DFT results

Crystal; Space group; Case; measured; Theory; Remark; Result
ordered Sc0.25Ga0.5Al0.25N; Pm, #6; -; -; LDA; -; ΔE_f -1.31 eV/atom
MnO; I-4m2, #119; -; -; PBEsol; -; net magnetic moment μ 0.00 μB/atom
ordered GaSe0.5S0.5; -; isolated sheet; -; PW91; doubtful; harmonic mean of the directional hole effective masses 2.230 m0
HfGe2SiO8; Pmmm, #47; -; -; LDA; -; harmonic mean of the directional hole effective masses 1.764 m0
Eu3Ni6Al2; Im-3m, #229; -; -; PBE+U; -; unit-cell parameter a 9.117 Å
HgCdSSe; P3m1; -; -; WC; -; ΔE_f -0.42 eV/atom
CdSiSe2; P-6m2, #187; -; -; rev-vdW-DF2; -; ΔE_f -0.10 eV/atom
ordered MoS0.5SeTe0.5; P3m1, #156; -; -; LDA; -; harmonic mean of the directional hole effective masses 0.973 m0
Pb2ZrSnO6; Pmm2, #25; -; -; PBEsol; -; CBM effective mass 0.46 m0
ordered MnSe0.75Te0.25; Pmm2, #25; -; -; LDA; -; net magnetic moment μ 0.00 μB/atom
In8Te2Se5S; -; sheet; -; PBE+D3(BJ); -; EA 4.32 eV
FePd; C2/m, #12; -; -; PET-OMat-S (machine-learned potential); -; compression modulus 154 GPa
Ag2TeO3; Pma2, #28; -; -; HSE06@PBE; -; theoretical minimum direct band gap 2.802 eV
CdZrTa2O8; Cm, #8; -; -; SevenNet-0+D3(BJ) (machine-learned potential); -; lowest optical phonon frequency at Γ (imaginary shown as negative) 74.07 1/cm
HfTaVC2; R3m, #160; -; -; PET-OMat-S (machine-learned potential); -; "G_H 130.8 GPa; E_Hill 326.9 GPa; elastic constant C11 407.1 GPa; elastic constant C12 115.1 GPa; elastic constant C13 124.9 GPa; elastic constant C33 413.4 GPa"
sinoite (Si2N2O); -; +1.2% [010] uniaxial strain; unstrained Si2N2O (Cmc21): volume = 11.76 Å³/atom (diffraction); PET-OMat-S (machine-learned potential); -; volume per atom 12.3 Å³ per atom
Pt5S4; P21/c, #14; -; -; GFN1-xTB (tight binding); -; compression modulus 133 GPa
Ti3MoAl8; Amm2, #38; +0.75% [100] uniaxial strain; -; EAM (force field); -; "E_strained − E_unstrained 0.112 meV atom⁻¹; axial stress under uniaxial loading (tensile positive) 0.212 GPa"
GeS; -; isolated sheet; -; PBEsol; doubtful: it relaxed to a cell whose proportions differ from the given one's by over 8%; E_vac − E_VBM 4.56 eV
LiIrSc2; Fm-3m; -; -; r²SCAN; -; "density of states within about 0.2 eV of the Fermi energy 0.607 states/eV per atom; mean Fermi velocity ⟨v_F⟩ 4.095 10⁵ m/s"
AlB2-type CaSi2; -; -; -; PBE+D3(BJ); doubtful: the cell is unstable against strain in DFT; "elastic constant C11 77.52 GPa; elastic constant C12 114.2 GPa; elastic constant C13 31.35 GPa; elastic constant C33 86.98 GPa; elastic constant C44 47.24 GPa"
fluorite CaF2; -; +2% [001] uniaxial strain; unstrained CaF2 (Fm-3m): smallest direct gap = 12.1 eV (far-UV reflectance); GW (G₀W₀@PBE); -; theoretical minimum direct band gap 10.85 eV
ordered CdS0.5Se0.5; P3m1, #156; -0.75% [0001] uniaxial strain; -; HSE06@PBE; -; theoretical minimum direct band gap 1.504 eV
delta-Ni2Al3; -; -; -; PBEsol; -; density of states within about 0.2 eV of the Fermi energy 0.263 states/eV per atom